Calculated properties

| crystal | space group | system | method | average volume per atom [Å^3/atom] | measured |
|---|---|---|---|---|---|
| Fe3Si | Pm-3m | - | PBEsol | 10.9 | Fe3Si (Fm-3m): volume = 11.34 Å³/atom (diffraction) |
| L12 TaRh₃ | - | - | PW91 | 14.8 | volume = 14.38 Å³/atom (diffraction) |
| ordered In₀.₅GaAl₀.₅O₃ | R3 | under biaxial strain of -2.4% in the (0001) plane | PBEsol | 9.9 | - |
| titanium mononitride (TiN) | - | under biaxial strain of -0.75% in the (001) plane | r²SCAN+rVV10 | 9.3 | unstrained TiN (Fm-3m): volume = 9.49 Å³/atom (diffraction) |
| CuTi | Cmcm | - | AM05 | 13.7 | CuTi (P4/mmm): volume = 14.08 Å³/atom (diffraction) |
| Ru₃Pt | Pmm2 | uniaxial strain ε = -0.8% along [010] | PBEsol | 13.7 | - |
| cubic spinel germanium(IV) nitride | - | - | PET-OMat-S (machine-learned potential) | 10.2 | - |
| ZnHgSSe | Pmm2 | +1.5% biaxial strain in the (001) plane | revPBE | 26.1 | - |
| TiTaSi | Ima2 | - | MACE-MPA-0 (machine-learned potential) | 15.8 | - |
| ScInYGaN₄ | P2/m | uniaxial strain ε = -0.8% along [100] | PET-MAD-S 1.6 (machine-learned potential) | 12.1 | - |
| ScInGaN₃ | Cm | under biaxial strain of -0.8% in the (100) plane | PBEsol | 13.5 | - |
| ordered Cd₀.₂Hg₀.₈Te | I4̄m2 | - | MACE-MPA-0+D3(BJ) (machine-learned potential) | 35.3 | - |
| aluminum (Al) | - | - | revTPSS | 16.1 | volume = 16.60 Å³/atom (diffraction) |
| SrNi2PbO6 | Amm2 | - | PBE+U | 11.8 | - |
| ordered Mg₀.₅Zn₀.₅O | R3̄m | uniaxial strain ε = -1.5% along [112̄0] | LDA | 9.1 | - |
| Ni₂CsSe₂ | I4/mmm | - | PBE | 23.5 | - |
| Ca2Mg4PBi3 | P3m1 | - | PET-OMAD-S (machine-learned potential) | 27.2 | - |
| Cu3Au-type LiAu₃ | - | - | MACE-MPA-0 (machine-learned potential) | 16.9 | volume = 15.68 Å³/atom (diffraction) |
| WNb2ReS8 | Pmm2 | - | r²SCAN+D3(BJ) | 18.4 | - |
| WTiNb₂O₈ | Pm | uniaxial strain ε = -1% along [001] | PET-OMat-S (machine-learned potential) | 11.9 | - |
| Mo₃Mn₂NiB | Fd3̄m | - | PBE | 12.4 | - |
| Mn2PCl | R-3m | at 3 GPa | PBE | 17.0 | - |
| W2S3Se | P3m1 | - | GFN1-xTB (tight binding) | 16.6 | - |
| TaWMoN₃ | R3 | - | PET-MAD-S 1.6 (machine-learned potential) | 10.3 | - |